Compound, Space group, Case, Method, Remark, Result, experiment
tetragonal SnGaCo2, "P4/mmm, no. 123", -, SevenNet-l3i5 (machine-learned potential), doubtful: it relaxed to a cell whose proportions differ from the given one's by over 8%; without LO-TO splitting, highest zone-center phonon frequency 220 cm-1, -
T2-V5B2Si, -, uniaxial [001] strain of +1%, MACE-MPA-0 (machine-learned potential), -, "energy relative to the unstrained cell 1.134 meV/atom; uniaxial stress, positive in tension 3.175 GPa", -
rhombohedral ordered Al0.5In0.5N, "R3m, no. 160", under biaxial strain of +1% in the (0001) plane, PBEsol, -, calculated smallest direct gap 0.821 eV, "Al0.5In0.5N (alloy, wurtzite, P63mc): optical gap 2.56 eV (film, sputtered on sapphire, degenerate n-type 10^20-10^21 cm-3, Burstein-Moss shifted)"
Cu4Zn4AsP3, P-43m, -, PBEsol, -, density of states within about 0.4 eV of the Fermi level 0.095 states/eV per atom, -
monoclinic ordered In0.25Sc0.5Al0.25N, "P2/m, no. 10", -, r2SCAN, -, shear modulus (Hill average) 133.6 GPa; Young's modulus (Hill average) 332.2 GPa; Poisson's ratio (Hill average) 0.244; longitudinal speed of sound in a polycrystal 8.527 km/s; transverse speed of sound in a polycrystal 4.965 km/s, -
orthorhombic TiOCl, "Pmmn, no. 59", under biaxial strain of -3% in the (001) plane, LDA, doubtful, energy relative to the unstrained cell 20.24 meV/atom, -
orthorhombic NbTiN2, "Pmm2, no. 25", -, SevenNet-l3i5 (machine-learned potential), -, bulk modulus 239 GPa, -
rhombohedral NaLiSbNbS6, "R3, no. 146", -, PBE, -, calculated smallest direct gap 0.594 eV, -
Li2HSeCl, Imma, -, MACE-MPA-0 (machine-learned potential), -, shear modulus (Hill average) 5.55 GPa; Young's modulus (Hill average) 14.64 GPa; highest zone-centre vibration of the computed cell 2372 cm⁻¹; Poisson's ratio (Hill average) 0.320; longitudinal speed of sound in a polycrystal 3.224 km/s; transverse speed of sound in a polycrystal 1.659 km/s, -
orthorhombic Ti2WHfO8, "Cmm2, no. 35", -, PBE, -, net magnetic moment 0.16 μB/atom, -
hexagonal TiN, "P6_3/mmc, no. 194", fixed HfN cell, SCAN, -, density of states within about 0.2 eV of the Fermi level 0.465 states/eV per atom, -
trigonal Ta2HfC3, "P-3m1, no. 164", -, LAK, doubtful: it includes the strain energy of another functional's geometry, formation energy -0.84 eV/atom, -
CuH4VO4, P-1, -, rVV10, -, bulk modulus 35 GPa, -
hexagonal CrN, "P6_3/mmc, no. 194", -, PBEsol, -, formation energy -0.74 eV/atom, "CrN (Fm-3m): formation enthalpy -123.4 kJ/mol, or -0.6395 eV/atom"
orthorhombic PbBa2P2, "Cmc2_1, no. 36", fixed Ba2PbAs2 cell, PBE0@PBE, -, calculated band gap 1.24 eV, -
bcc Fe, "Im-3m, no. 229", P = 8 GPa, PBE, -, volume 11.0 Å³/atom, Fe (Im-3m) at ambient pressure: volume 11.73 Å³/atom (diffraction)
tetragonal ZrO2, "I4_1/amd, no. 141", fixed TiO2 cell, HSE06, -, calculated smallest direct gap 5.723 eV, "unstrained ZrO2 (monoclinic, P21/c): smallest direct gap 5.3 eV (electron energy loss spectroscopy)"
hexagonal CoSi, "P6_3/mmc, no. 194", -, TPSS, -, density of states within about 0.2 eV of the Fermi level 0.812 states/eV per atom, -
monoclinic V2PAsS6, "Cm, no. 8", -, WC, -, density of states within about 0.2 eV of the Fermi level 0.514 states/eV per atom; spin polarisation near the Fermi level 99.84 %; largest spin moment on one atom 1.958 μB, -
orthorhombic ordered TlCl0.5I0.5, "Amm2, no. 38", uniaxial [100] strain of -1.5%, MACE-MPA-0 (machine-learned potential), -, "energy relative to the unstrained cell 0.318 meV/atom; uniaxial stress, positive in tension -0.171 GPa", -
orthorhombic CaGeCS, "Pmm2, no. 25", -, PET-MAD-S 1.6 (machine-learned potential), -, volume 19.7 Å³/atom, -
orthorhombic Ti2GeO6, "C222, no. 21", "+2.4% [100] uniaxial strain, lateral dimensions fixed", HSEsol, -, calculated smallest direct gap 5.298 eV, -
ordered GaSe0.5S0.5, -, "two-dimensional (2D) nanosheet, in-plane ε_xx = ε_yy = +1%", PBE, doubtful, electron affinity 4.04 eV, -
monoclinic ordered Sn0.25Ge0.125Si0.625, "Pm, no. 6", under biaxial strain of +3% in the (100) plane, r2SCAN, -, longest distance from Si to its first shell of neighbours 2.622 Å; strain normal to the (100) plane -1.335 %, -
orthorhombic B3AlP2Sb2, "Amm2, no. 38", "+1.8% shear, axes [100] and [010]", r2SCAN, -, density of states within about 0.2 eV of the Fermi level 0.150 states/eV per atom; energy relative to the unstrained cell 0.740 meV/atom; shear stress 0.793 GPa, -
Bi2TiAlO6, Amm2, -, PBE, doubtful: it includes the strain energy of another functional's geometry, formation energy -2.01 eV/atom, -
orthorhombic TiGa2InSb4, "Pmm2, no. 25", -, PET-OMat-S (machine-learned potential), -, volume 32.2 Å³/atom, -
hexagonal MoHfN2, "P-6m2, no. 187", -, AM05, -, calculated band gap 0.00 eV, -
trigonal ordered PbHg2S1.5Te1.5, "P3m1, no. 156", -, PET-MAD-S 1.6 (machine-learned potential), -, formation energy -0.27 eV/atom, -
monoclinic La4B2N5, "C2/m, no. 12", uniaxial [100] strain of -1.6%, PBEsol, -, calculated band gap 0.00 eV, -
cubic CuSc, "Pm-3m, no. 221", fixed ScAg cell, LDA, -, bulk modulus 52 GPa, -
tetragonal TeSe3, "P4/mmm, no. 123", uniaxial [001] strain of +1.6%, r²SCAN+D3(BJ), doubtful, mean Fermi velocity 12.33 10⁵ m/s; energy relative to the unstrained cell 1.193 meV/atom, -